chalcopyrite MgSiN2 (I-42d)
functional: r2SCAN
average volume per atom: 11 Å3/atom

CsScSe2 (R-3m, #166)
functional: r²SCAN+rVV10
total magnetic moment per atom: 0.0 μ_B/atom

Nb6FeRh (Pm-3, #200), (2 0 1) slab
functional: r²SCAN+rVV10
E_vac − EF: 4.2 eV

Sc2Ti2O7 (I-4)
functional: r²SCAN+rVV10, without spin-orbit coupling, averaged at 300 K, over all directions
average effective mass of holes: 1.51 m_0

Ni3O4 (Cmmm, #65)
functional: r²SCAN+U
shear modulus G: 89 GPa
modulus of elasticity: 226 GPa

LaBi3S6 (P2_1/m, #11)
functional: r2SCAN
D_calc: 5.99 g/cc
decomposition energy ΔEd (compound minus competing phases): -5 meV/atom
cohesive energy of the solid: 3.79 eV per atom

Ir5Be6Ga (Immm, #71)
functional: r2SCAN
elongation of the Wulff polyhedron: 1.05
flatness of the equilibrium crystal habit: 1.06
dominant facet family's share of the equilibrium crystal shape (ECS) area: 26 %
surface energy weighted by Wulff facet area fractions: 2.428 J/m2
formation energy at a particle size of 5 nm: -0.404 eV per atom
ECS sphericity: 0.95

TmAuAl2 (Cmcm, #63), (1 7 0) slab
functional: r2SCAN
E_vac − EF: 4.1 eV

LiPt3 (Pm-3m), neutral Pt vacancy
functional: r²SCAN with the RPA's correction
RPA-corrected platinum vacancy formation energy: 1.85 eV

orthorhombic CaZrO3
functional: r²SCAN+rVV10
shear modulus G: 94 GPa
modulus of elasticity: 238 GPa
measured: Young's modulus = 180 GPa (ceramic)

Zr3Zn2O (P4_132, #213), (1 0 0) slab
functional: r2SCAN
E_vac − EF: 3.6 eV

Pb3O2Br2 (C2/m, #12)
functional: r²SCAN+rVV10
average volume per atom: 25 Å3/atom
measured: Pb3O2Br2 (Pnma): volume = 25.20 Å³/atom (diffraction)

Cs2TiS3 (Cmcm, #63)
functional: r2SCAN
total magnetic moment per atom: 0.0 μ_B/atom

CeIrSi2 (Cmcm, #63)
functional: r2SCAN
bulk modulus B0: 124 GPa

Sr16Al24O49Se3 (F-43m, #216)
functional: r2SCAN
total magnetic moment per atom: 0.0 μ_B/atom

PbMnTeO6 (P312, #149)
functional: r²SCAN+U
theoretical bandgap: 1.8 eV